DFT results

intermetallic WAg2Ni2 (C2/m) (-2% biaxial strain in the (001) plane) was studied in r2SCAN meta-GGA, where its calculated energy gap equals 0.0 eV.

the lead germanide PbGe3 (P-4m2) was studied in PET-OMat-S (machine-learned potential), where its volume per atom equals 29 Å³ per atom.

Within HSE06 hybrid DFT, intermetallic NbCrMo4 (Cmmm) is found to have a ΔE_f of 0.2 eV per atom.

Bi2Ga2Se3Te3 (R3m) was studied in r2SCAN+rVV10, where its ΔE_f equals -0.3 eV per atom.

C5H9NO6S (P-1) (-1.5% uniaxial strain along [001]) was studied in rVV10, where its calculated energy gap equals 2.9 eV.

Ca5Ag4Al (P4/mmm) was studied in GGA-PBEsol, where its elastic stiffness coefficient c44 equals 28.55 GPa, its Poisson's ratio (Voigt–Reuss–Hill average) equals 0.297, its polycrystalline longitudinal sound velocity equals 3.910 km s⁻¹, its speed of sound (shear waves, polycrystal) equals 2.100 km s⁻¹ and its elastic Debye temperature θ_D equals 241.1 K.

NaPuCO5 (P63/mmc) (+1.2% biaxial strain in the (11-20) plane) was studied in HSE06 hybrid DFT, where its calculated energy gap equals 4.4 eV.

Within HSE06 hybrid DFT, the cadmium phosphide CdP2 (Pna21) (at 3 GPa) is found to have a longest P–X distance (X = first-shell neighbor) of 2.178 angstrom and a relative volume change of -4.288 %.

Within r2SCAN+D3(BJ), C26H26S2 (P-1) (at 2 GPa) is found to have a lattice parameter a of 4.265 angstrom, a unit-cell parameter b of 8.987 angstrom, a lattice constant c of 11.72 angstrom, a D_calc of 1.539 g/cm³, a mean nearest-neighbour distance of 1.167 angstrom and a shortest bond length from C to its first coordination sphere of 1.079 angstrom. When C26H26S2 (P-1) is measured, a = 4.584, b = 9.223, c = 12.488 Å (single crystal, 120 K, single-crystal X-ray diffraction, on the paper's own axes).

intermetallic Fe2Rh3Pt2Ni (Pmm2) (on the lattice of Fe2Co3Pt2Ni) was studied in GGA-PBEsol, where its spin polarization near the Fermi level equals 15.87 % and its largest atomic spin magnetic moment equals 2.033 μ_B.

the copper molybdenum oxide CuMoO4 (Cmcm) was studied in optB88-vdW, where its largest atomic spin magnetic moment equals 0.584 μ_B.

Within r2SCAN meta-GGA, MnSiN2 (P63/mmc) (remark: not the ground state) is found to have a volume per atom of 10 Å³ per atom. Experiment gives MnSiN2 (Pna21) a volume of 10.83 Å³/atom (diffraction).

Cd2Be2SeTe3 (P3m1) was studied in r2SCAN meta-GGA, where its ΔE_f equals -0.4 eV per atom.

Ti10ON (P-1) (+2% uniaxial strain along [001], other dimensions held) was studied in HSE06 hybrid DFT, where its density of states N(E) averaged over approximately E_F ± 0.4 eV equals 0.475 states/eV per atom, its strain energy per atom equals 5.219 meV per atom and its uniaxial normal stress (compression negative) equals 5.408 GPa.

MgZrZn (P4/nmm) (on the lattice of MgZrAg) was studied in PET-OMat-S (machine-learned potential), where its bulk modulus B_0 equals 49 GPa.

Within LAK, the strontium palladium platinum oxide SrPdPt2O6 (Cmmm) is found to have a calculated minimum direct band gap of 0.420 eV.

CsRb3Cd4O2S4 (P1) was studied in GGA-PBEsol, where its volume per atom equals 25 Å³ per atom.

Within GGA-PBEsol, the beryllium mercury zinc telluride BeHg2ZnTe4 (P-4m2) is found to have a bulk modulus B_0 of 48 GPa.

CsHSe (P21/m) was studied in r2SCAN meta-GGA, where its calculated energy gap equals 3.2 eV.

Sb4S3Se2Te (P3m1) (+1.5% uniaxial strain along [1-100], other dimensions held) was studied in HSE06+D3, where its calculated minimum direct band gap equals 0.777 eV, its strain energy per atom equals 1.350 meV per atom and its uniaxial normal stress (compression negative) equals 1.049 GPa.

Within HISS, the iridium germanide IrGe4 (P3121) is found to have a volume per atom of 17 Å³ per atom.

CaFeIrGe2 (I-4m2) (+1.5% biaxial strain in the (100) plane) was studied in HISS, where its density of states N(E) averaged over approximately E_F ± 0.2 eV equals 0.272 states/eV per atom, its spin polarization near the Fermi level equals 26.25 % and its largest atomic spin magnetic moment equals 3.279 μ_B.

the palladium tin sulfide PdSnS4 (P2/m) was studied in rev-vdW-DF2, where its ΔE_f equals -0.4 eV per atom.

Within r2SCAN meta-GGA, TaRhCoPt (Pmmm) (-0.5% uniaxial strain along [001]) is found to have a magnetization M of 0.2 μB/atom.